Computed values

r²SCAN+rVV10 predicts that CsS3Br2 (P-1) has a mean atomic volume of 32.8 Å^3/atom.
DFT (PBEsol) predicts that NiZr3O (Cmcm) has a mean atomic volume of 15.6 Å^3/atom.
r²SCAN+U predicts that β′-MoO3 has a mean atomic volume of 13.4 Å^3/atom. In the lab, it shows a volume of 13.18 Å³/atom (diffraction).
r²SCANh predicts that InBa2SbO6 (Fm-3m) has a mean atomic volume of 14.1 Å^3/atom.
DFT (r2SCAN) predicts that Ru5TiSi4 (R-3m) has a mean atomic volume of 12.7 Å^3/atom.
DFT (r2SCAN) predicts that GdNbO4 (C2/c) has a mean atomic volume of 12.7 Å^3/atom.
DFT (r2SCAN) gives IrFe5 (P-62m) a mean atomic volume of 12.7 Å^3/atom.
r²SCAN+rVV10 predicts that BiCoZr (F-43m) has a mean atomic volume of 19.5 Å^3/atom.